First-principles data

With PBEsol, we obtain for orthorhombic PtSi a cell volume per atom of 14.9 Å3/atom. When it is measured, the volume is 14.79 Å³/atom (diffraction). Calculations on a thin film exposing the (111) face of Ga2Au (thickness: approx. 7 Å) with PBE yield a computed VBM–CBM gap of 0.00 eV. With PBE, we obtain for the Sb_Te defect in PtSeTe in P3m1, no. 156 (1/9 substitution) a substitution energy of 0.10 eV. With LDA, we obtain for the (111) surface plane of c-Si (6.3 Å thick hydrogen-passivated film) a CBM depth below vacuum of 3.70 eV. With TPSS, we obtain for Cu7Pd in Pmmm, no. 47 an average DOS within approximately ±0.4 eV of the Fermi level of 0.294 states/eV per atom. With r²SCAN, we obtain for the (001) surface plane of krutaite (CuSe2) (9.1 Å thin film) a computed VBM–CBM gap of 0.00 eV. In experiments on bulk CuSe2 (Pa-3), the band gap is 0 eV (a metal, no gap). With PET-OMat-S+D3(BJ) (machine-learned potential), we obtain for Al2InP3 in P3m1, no. 156 a bulk modulus B of 80 GPa. With PBEsol, we obtain for ilmenite BiNaO3 in R-3, no. 148 a cell volume per atom of 14.5 Å3/atom. Experiment gives BiNaO3 (R-3) a volume of 14.31 Å³/atom (diffraction).